Computed values

With EAM (force field), we obtain for trigonal Co3AgCu2 (space group P3m1, trigonal) a G_Hill of 44.14 GPa, an aggregate Young's modulus Y (VRH) of 119.8 GPa, an elastic tensor component C11 of 210.7 GPa, an elastic tensor component C12 of 106.7 GPa, an elastic tensor component C13 of 94.56 GPa and an elastic tensor component C33 of 253.2 GPa.

With SCAN, we obtain for the (11-20) surface of AgAlSe2 (space group R-3m) (5.6 Å film) a calculated direct gap Eg,dir of 1.687 eV. As measured, bulk AgAlSe2 (chalcopyrite, I-42d) has a band gap of 2.55 eV.

Calculations on a (1 0 0) slab of tetragonal ZrPdAg (space group I4mm, tetragonal) (slab thickness = 8.7 Å) with hybrid DFT (HSE06) yield a vacuum work function of 3.93 eV.

Calculations on substitutional Ni (Ni_Rh) in elemental rhodium (on 1 of 27 sublattice sites) with hybrid DFT (HSE06) yield a near-Fermi-level density of states (DOS, window half-width ≈ 0.4 eV) of 0.999 states/eV per atom.

With r²SCAN+SOC, we obtain for a (0 1 0) slab of monoclinic Pb2HgS2I2 (space group C2/m, monoclinic) (slab thickness = 8.9 Å) (remark: doubtful: it includes the strain energy of another functional's geometry) a surface formation energy of 0.18 J m⁻².

With DFT (r2SCAN), we obtain for a neutral Nb monovacancy (V_Nb) in orthorhombic Ti2TaNbC4 (space group Pmmm, orthorhombic) (32-atom supercell, referenced to the pure elements) a formation enthalpy of 6.47 eV.

Calculations on BaSn2Ge (space group I-42m) with WC (remark: doubtful: it includes the strain energy of another functional's geometry) yield a heat of formation of -0.49 eV per atom.

Calculations on a (11-20) slab of trigonal KIrS2 (space group P-3m1, trigonal) (slab thickness = 7.3 Å) with hybrid DFT (HSE06) yield an electron affinity (EA) of 2.57 eV.

Calculations on a substitutional Y impurity at the Sc site (Y_Sc) (next to 2 Hf and 10 Sc) in trigonal Sc7Hf2 (space group P-31m, trigonal) (4.76% Y doping) with WC yield a near-Fermi-level density of states (DOS, window half-width ≈ 0.4 eV) of 1.620 states/eV per atom.

With hybrid DFT (HSE06), we obtain for a (0 0 1) slab of orthorhombic VW5Mo6 (space group Immm, orthorhombic) (slab thickness = 6.6 Å) a calculated Eg of 0.00 eV.

With HSEsol, we obtain for Mg5Zr4 (space group I4/mmm) a cell volume per atom of 22.3 Å^3/atom.

Calculations on a neutral Zn vacancy (site 1 of 3) in LaZn4 (space group Cmcm) (30-atom cell, Zn-rich) with optB88-vdW (remark: doubtful: it includes the strain energy of another functional's geometry) yield a formation enthalpy of 1.33 eV.

With DFT (PBEsol), we obtain for a (1 0 0) slab of tetragonal CeOs2Si2 (space group I4/mmm, tetragonal) (slab thickness = 6.2 Å) a vacuum work function of 4.31 eV.

With SOGGA, we obtain for the (010) surface of Cr2O3 (space group Immm) (3.9 Å film) (remark: not the ground state) an electron affinity (EA) of 3.54 eV. As measured, Cr2O3 (R-3c) has an electron affinity of 3.93 eV.

With PBEsol+DMFT, we obtain for a (1 0 1) slab of tetragonal Tl2MnCl2Br4 (space group I4/mmm, tetragonal) (slab thickness = 11.4 Å) a calculated Eg of 1.27 eV.

With PET-MAD-S 1.6 (machine-learned potential), we obtain for WP (space group P-6m2) a cell volume per atom of 14.5 Å^3/atom. Experiment gives WP (Pnma) a volume of 14.39 Å³/atom (diffraction).

Calculations on a (0 1 0) slab of double perovskite Sr2LuBiO6 (slab thickness = 5.9 Å) with optB88-vdW yield an electron affinity (EA) of 3.62 eV.

Calculations on monoclinic Ag2In2GeO6 (space group C2/m, monoclinic) with hybrid DFT (HSE06) yield a heat of formation of -1.19 eV per atom.

With DFT (PBEsol), we obtain for the (0001) surface of FeCuO3 (space group R-3) (13.6 Å film) (remark: not the ground state) a largest single-site spin moment (m_max) of 1.880 μB.

Calculations on Al substituting for Ni in TiNiP (space group Pnma) (1 in 8) with hybrid DFT (HSE06) yield a substitution energy of 1.57 eV.

With r²SCAN+D3(BJ), we obtain for a freestanding sheet of trigonal IrNi3Se8 (space group P-3m1, trigonal) (layer number N = 1) a mean NN distance of 2.388 Å, a z_max − z_min of the atomic positions of 2.636 Å and a unit-cell parameter a of 6.990 Å.

With DFT (PBEsol), we obtain for hexagonal Fe6BGe2 (space group P-62m, hexagonal) a bulk modulus of 199 GPa.

With MS0, we obtain for a substitutional Hf impurity at the Zr site (Hf_Zr) in orthorhombic ZrPd3Ge2 (space group Pmc2_1, orthorhombic) (on 1 of 4 sublattice sites) a near-Fermi-level density of states (DOS, window half-width ≈ 0.4 eV) of 0.520 states/eV per atom.

Calculations on W substituting for Si in K2NiF4-type Ca2SiO4 (space group I4/mmm) (1 in 5) with r²SCAN+rVV10 yield a net spin magnetic moment per cell of 2 μB and a largest single-site spin moment (m_max) of 0.981 μB.